DFT results

- NbWMo [Fmm2], +3.6% biaxial strain in the (001) plane: DFT (PBEsol) volume 16.7 Å³/atom
- W2MoO9 [P4/mmm], under 3 GPa pressure: MACE-MPA-0 (machine-learned potential) volume 14.1 Å³/atom
- WRuIrCo [Pmmm], constrained to the NbRuIrCo lattice: DFT (PBEsol) computed band gap 0.00 eV
- InAlS3 [P63/mmc]: PET-OMAD-S (machine-learned potential) (remark: without LO-TO splitting) highest zone-center phonon 451 cm-1
- Ruddlesden-Popper Ba2ZrO4: DFT (PBE) elastic constant C33 180.5 GPa, elastic constant C44 45.71 GPa, Poisson's ratio (Hill average) 0.274, longitudinal speed of sound in a polycrystal 5.561 km/s, transverse speed of sound in a polycrystal 3.105 km/s, elastic Debye temperature 397.1 K
- LaAlO3 [P63/mmc]: HSE06 hybrid DFT computed band gap 5.07 eV [lab value: LaAlO3 (perovskite, R-3c): band gap = 5.6 eV]
- CuZr [Cm], +1.6% uniaxial strain along [100]: EAM (force field) (remark: doubtful: it relaxed to a cell whose proportions differ from the given one's by over 8%) energy relative to the unstrained cell 1.899 meV/atom, uniaxial stress, positive in tension 2.052 GPa
- CuGaF4 [Cmmm]: DFT (PBEsol) (remark: doubtful) density of states within about 0.2 eV of the Fermi level 0.246 states/eV per atom
- SnPbZr2O6 [Pmm2]: HSE06@PBE computed smallest direct gap 2.495 eV
- LaSc [P4/mmm], ε_biax = +2% in the (001) plane: PET-OMat-S (machine-learned potential) volume 31.2 Å³/atom
- ZnCl2 [Pnnm]: LAK volume 21.4 Å³/atom [lab value: ZnCl2 (P21/c): volume = 25.10 Å³/atom (diffraction)]
- α-quartz GeO2 [P3221]: DFT (PBEsol) density 4.252 g/cm³, mean distance to the nearest neighbour 1.752 Å, lattice constant a 4.987 Å, lattice constant c 5.691 Å, mean distance from the Ge site to its 4 nearest neighbours 1.755 Å [lab value: density = 4.28 g/cm³ (hexagonal quartz-like), a = 4.97, c = 5.65 Å (low-quartz structure, hexagonal)]
- TlFeO3 [R-3c], ε_biax = -3% in the (10-10) plane: DFT (PBEsol) magnetic moment 0.60 μB/atom
- W3MoGeSi7 [Amm2]: DFT (PBE) formation energy -0.32 eV/atom
- Ba2SrTi3O9 [Pm], ε_biax = -2.4% in the (001) plane: r²SCAN+rVV10 computed smallest direct gap 2.905 eV
- ordered Sn1.5Ge0.5SiN4 [Pm], ε_biax = -3.6% in the (001) plane: PBE+D3 (remark: doubtful) hole mass (harmonic mean over directions) 1.495 m_e